## ordered Sc$_{0.2}$Al$_{0.8}$N (space group Cm), C on the N site (site 4 of 5), site fraction 1/15
r2SCAN meta-GGA results
theoretical widest DOS gap near the Fermi level E$_F$: 1.454 eV
theoretical HOMO-LUMO energy gap ΔE$_{HL}$: 1.386 eV
expt.: Sc0.2Al0.8N (alloy, P63mc): band gap 5.0 eV (film, absorption edge from spectroscopic ellipsometry)

## MoWS$_2$Se$_2$, atomically thin sheet
HSE06 hybrid DFT results
theoretical widest DOS gap near the Fermi level E$_F$: 2.246 eV
theoretical HOMO-LUMO energy gap ΔE$_{HL}$: 2.246 eV

## MoN$_2$ (molybdenum dinitride) (space group P$\bar{6}$m2), W on the Mo site, site fraction 1/12
r2SCAN+rVV10 results
theoretical widest DOS gap near the Fermi level E$_F$: 1.075 eV
theoretical HOMO-LUMO energy gap ΔE$_{HL}$: 1.075 eV

## Rh$_2$FeSe$_4$ (space group P$\bar{1}$)
PBE0 results
remark: doubtful
theoretical widest DOS gap near the Fermi level E$_F$: 1.319 eV
theoretical HOMO-LUMO energy gap ΔE$_{HL}$: 1.319 eV

## ZnCrPO5 (space group P-1), neutral O vacancy (site 1 of 3), 32-atom cell
r2SCANh results
theoretical widest DOS gap near the Fermi level E$_F$: 2.871 eV
theoretical HOMO-LUMO energy gap ΔE$_{HL}$: 2.871 eV
M$_{tot}$ per cell: 0.000 μ_B
largest single-site spin moment (m$_{max}$): 2.604 μ_B

## CuBS$_2$ (space group I$\bar{4}$2d), Zn on the Cu site, 6.25% Zn doping
HSE06 hybrid DFT results
theoretical widest DOS gap near the Fermi level E$_F$: 2.691 eV
theoretical HOMO-LUMO energy gap ΔE$_{HL}$: 0.000 eV
expt.: undoped CuBS2 (I-42d): band gap 3.61 eV (powder, UV-Vis diffuse reflectance)

## Ga$_3$In$_3$PAs$_5$ (space group Cm), Al on the Ga site (site 2 of 3), site fraction 1/9
HSE06 hybrid DFT results
theoretical widest DOS gap near the Fermi level E$_F$: 0.859 eV
theoretical HOMO-LUMO energy gap ΔE$_{HL}$: 0.859 eV

## Cd$_7$MgSe$_4$Te$_4$ (space group Cm), intermediate pair
r2SCAN meta-GGA results
theoretical widest DOS gap near the Fermi level E$_F$: 0.872 eV
theoretical HOMO-LUMO energy gap ΔE$_{HL}$: 0.872 eV

## cubic scandium oxide (space group Ia$\bar{3}$), Sn on the Sc site (site 2 of 2), site fraction 1/16
HISS results
theoretical widest DOS gap near the Fermi level E$_F$: 4.330 eV
theoretical HOMO-LUMO energy gap ΔE$_{HL}$: 1.449 eV
M$_{tot}$ per cell: 1 μ_B
largest single-site spin moment (m$_{max}$): 0.253 μ_B
expt.: undoped Sc2O3 (Ia-3): band gap 6.0 eV (approximate)

## Sc6IrO12 (space group R-3), neutral H interstitial, 38-atom cell
HSE06 hybrid DFT results
theoretical widest DOS gap near the Fermi level E$_F$: 2.312 eV
theoretical HOMO-LUMO energy gap ΔE$_{HL}$: 1.286 eV
M$_{tot}$ per cell: 5 μ_B
largest single-site spin moment (m$_{max}$): 1.411 μ_B

## HgCd$_2$STe$_2$ (space group I$\bar{4}$m2), Br on the S site, site fraction 1/5
HSE06 hybrid DFT results
theoretical widest DOS gap near the Fermi level E$_F$: 0.732 eV
theoretical HOMO-LUMO energy gap ΔE$_{HL}$: 0.000 eV

## Ag2In2SiSe6 (space group Cc), Ga substituting for In (site 1 of 2), 1 in 8
DD-PBE0 results
theoretical widest DOS gap near the Fermi level E$_F$: 1.419 eV
theoretical HOMO-LUMO energy gap ΔE$_{HL}$: 1.419 eV
expt.: undoped Ag2In2SiSe6 (Cc): optical gap 1.68 eV (single crystal, 300 K, at fixed absorption level 300 cm-1, optical transmission)

## LaSF (lanthanum fluorosulfide) (space group P$\bar{6}$m2)
HSE06 hybrid DFT results
theoretical widest DOS gap near the Fermi level E$_F$: 2.556 eV
theoretical HOMO-LUMO energy gap ΔE$_{HL}$: 2.556 eV
expt.: LaSF (tetragonal, PbFCl type, P4/nmm): optical gap 3.0 eV (diffuse reflectance)

## ZrSrGeO$_5$ (space group C2/c), Ta on the Zr site, site fraction 1/4
r2SCAN+rVV10 results
theoretical widest DOS gap near the Fermi level E$_F$: 4.234 eV
theoretical HOMO-LUMO energy gap ΔE$_{HL}$: 0.000 eV

## rhombohedral Al4C3 (space group R-3m)
HSE06 hybrid DFT results
theoretical widest DOS gap near the Fermi level E$_F$: 2.155 eV
theoretical HOMO-LUMO energy gap ΔE$_{HL}$: 2.155 eV
expt.: band gap 2.3 eV (single crystal, optical absorption)

## KClF$_6$ (space group R$\bar{3}$)
GW (G0W0 from r2SCAN) results
theoretical widest DOS gap near the Fermi level E$_F$: 6.372 eV
theoretical HOMO-LUMO energy gap ΔE$_{HL}$: 6.372 eV

## SnSi$_5$C$_6$ (space group C222), P on the C site (next to 4 Si), site fraction 1/12
PBEsol+D3(BJ) results
theoretical widest DOS gap near the Fermi level E$_F$: 0.825 eV
theoretical HOMO-LUMO energy gap ΔE$_{HL}$: 0.000 eV

## SiO2 (space group C2/m), Li substituting for Si (site 1 of 2), 1 in 12
DFT-LDA results
theoretical widest DOS gap near the Fermi level E$_F$: 3.097 eV
theoretical HOMO-LUMO energy gap ΔE$_{HL}$: 0.057 eV
expt.: undoped SiO2 (phase not stated): band gap 8.8 eV

## AuBa$_2$N (space group R$\bar{3}$m), As on the N site, site fraction 1/13
HSE06 hybrid DFT results
theoretical widest DOS gap near the Fermi level E$_F$: 1.218 eV
theoretical HOMO-LUMO energy gap ΔE$_{HL}$: 1.218 eV

## wurtzite zinc sulfide (space group P6$_3$mc)
r2SCAN+rVV10 results
theoretical widest DOS gap near the Fermi level E$_F$: 2.776 eV
theoretical HOMO-LUMO energy gap ΔE$_{HL}$: 2.776 eV
expt.: band gap 3.91 eV (2H, 2 K, gap at Gamma)

## SnAgLa$_3$S$_7$ (space group P6$_3$), Se on the S site (site 2 of 3), site fraction 1/14
HSE06 hybrid DFT results
theoretical widest DOS gap near the Fermi level E$_F$: 2.969 eV
theoretical HOMO-LUMO energy gap ΔE$_{HL}$: 2.969 eV

## Ra2FeTaO6 (space group Fm-3m)
HISS results
remark: not the ground state
theoretical widest DOS gap near the Fermi level E$_F$: 3.719 eV
theoretical HOMO-LUMO energy gap ΔE$_{HL}$: 3.719 eV
largest single-site spin moment (m$_{max}$): 4.309 μ_B

## InZn$_2$AgS$_4$ (space group I$\bar{4}$2m)
DFT (PBEsol) results
theoretical widest DOS gap near the Fermi level E$_F$: 0.979 eV
theoretical HOMO-LUMO energy gap ΔE$_{HL}$: 0.979 eV
expt.: Ag0.5In0.5ZnS2 (alloy): optical gap 1.95 eV (solid solution of ZnS and AgInS2)

## MgSrSe$_2$ (space group R$\bar{3}$m)
HSE06 hybrid DFT results
theoretical widest DOS gap near the Fermi level E$_F$: 3.206 eV
theoretical HOMO-LUMO energy gap ΔE$_{HL}$: 3.206 eV